First-principles data

Ac$_2$INTe (C2/m, no. 12)
functional: DFT (r2SCAN)
mean atomic volume: 35.0 Å³ per atom

Bi2O2Se (I4/mmm)
functional: MACE-MPA-0 (machine-learned potential)
mean atomic volume: 19.1 Å³ per atom
experiment: volume 18.49 Å³/atom (diffraction)

Ta9Sn2Pb (C2/m), -1.2% biaxial strain in the (100) plane
functional: HSE03+SOC
mean atomic volume: 18.5 Å³ per atom

C$_2$NbW$_2$ (R$\bar{3}$m, no. 166)
functional: OFR2
mean atomic volume: 11.9 Å³ per atom

Co$_5$W (P$\bar{6}$2m, no. 189)
functional: hybrid DFT (HSE06)
remark: doubtful
mean atomic volume: 12.5 Å³ per atom

Cd$_6$S$_5$Se (P$\bar{3}$m1, no. 164)
functional: r2SCAN+SOC
mean atomic volume: 20.7 Å³ per atom

Cd$_4$S$_2$SeTe (I$\bar{4}$m2, no. 119)
functional: DFT (r2SCAN)
mean atomic volume: 23.0 Å³ per atom

Pb$_3$S$_4$Sn (R$\bar{3}$m, no. 166), at 4 GPa
functional: DFT-PBEsol
mean atomic volume: 23.7 Å³ per atom